DFT results

DFT-r2SCAN gives HfLaAs in No. 129 a DOS within ~0.2 eV of E_F of 0.682 states/eV per atom, an unscreened plasma energy averaged over polarisation directions of 2.783 eV, an intraband plasma frequency ω_p (E ∥ ab) of 2.943 eV, a c-axis unscreened plasma energy of 2.430 eV, a product of resistivity and electron mean free path, averaged over directions of 25.30 10⁻¹⁶ Ω m² and an in-plane ρλ product of 23.75 10⁻¹⁶ Ω m². MS0 gives ThRb2Cl4IBr in No. 8 an E_f of -2.1 eV per atom. DFT-HSE06 predicts that SnTiSe2Te2 in No. 12 has a DOS within ~0.2 eV of E_F of 0.317 states/eV per atom. DFT-HSE06 predicts that ZrPbP2O8 in No. 164 has a cell volume per atom of 14 A^3/atom. MACE-MPA-0 (machine-learned potential) gives In5PBi2Sb2 in No. 160 (lattice fixed to that of Ga5PBi2Sb2) (remark: without LO-TO splitting) a highest phonon wavenumber at q = 0 (without LO–TO splitting) of 344 cm⁻¹. BLYP+D3 gives hexagonal HgO (+1.5% (11-20) biaxial strain) a cell volume per atom of 17 A^3/atom. As measured, unstrained HgO (Imm2) has a volume of 16.13 Å³/atom (diffraction). rev-vdW-DF2 gives ordered LaW2Si0.5Ge1.5C in No. 107 (-1.6% strain applied along the [110] axis) a DOS within ~0.4 eV of E_F of 0.455 states/eV per atom. DFT-HSE06 predicts that ScAgZn2 in Fm-3m has a cell volume per atom of 17 A^3/atom.